Computed values

PET-OMat-S (machine-learned potential) run on tetragonal Al₃Ni₂Ru₃Ti₂ (P4mm, no. 99) finished: elastic constant C44 = 87.53 GPa, polycrystalline Poisson's ratio ν (Hill average) = 0.272, v_L (polycrystal) = 6.483 km/s, transverse sound velocity v_t of the polycrystalline aggregate = 3.626 km/s, θ_D^el = 504.7 K
DFT (PBEsol) run on orthorhombic NiPt₅Fe₆ (Immm, no. 71), -1% (100) biaxial strain finished: longest Pt bond length in the first coordination shell = 2.701 angstrom, (100) out-of-plane strain = 1.166 %
DFT-LDA run on Al3P2As (P3m1), at 4 GPa finished: mean atomic volume = 20.0 Å3/atom
Stillinger-Weber (force field) run on Cd4ZnSTeSe3 (C2), +1.6% uniaxial strain along [010] finished: strain energy E_s = 1.376 meV/atom, uniaxial tensile stress (negative in compression) = 1.026 GPa
HISS run on beta-MnO2 (P42/mnm), +1.5% biaxial strain in the (001) plane, other dimensions held finished: computed direct band gap = 2.348 eV, maximum atom-resolved spin moment = 2.598 μ_B; vs lab value: unstrained MnO2 (rutile, P42/mnm): ordered moment = 2.34 μB (for Mn, neutron scattering); unstrained MnO2 (β, P42/mnm): band gap = 0.26 eV
DFT (PBEsol) run on Ge9C (I-4) finished: hole conductivity effective mass (directional harmonic mean) = 0.059 m_e
DFT-LDA run on cubic SnCoMn₂ (F4̄3m, no. 216), under 20 GPa finished: mean atomic volume = 11.5 Å3/atom
HSE06 hybrid DFT run on rhombohedral W₂Ti₂HfN₅ (R3m, no. 160) finished: N(E) within ~0.2 eV of E_F = 0.352 states/eV per atom
MACE-MPA-0 (machine-learned potential) run on monoclinic Ti₄AsSb₂Bi (P2/m, no. 10) finished: heat of formation = -0.37 eV per atom
HSE06 hybrid DFT run on trigonal Zn₃Mg₃S₂Se₄ (P3m1, no. 156), under 1 GPa finished: mean atomic volume = 23.1 Å3/atom
r2SCAN meta-GGA run on orthorhombic SnHgCu₂Se₂S₂ (Fmm2, no. 42), -0.8% (001) biaxial strain finished: mean atomic volume = 22.9 Å3/atom
r2SCAN meta-GGA run on rhombohedral CdPb₃S₂Se₂ (R3̄m, no. 166) finished: electron band mass = 0.26 m_e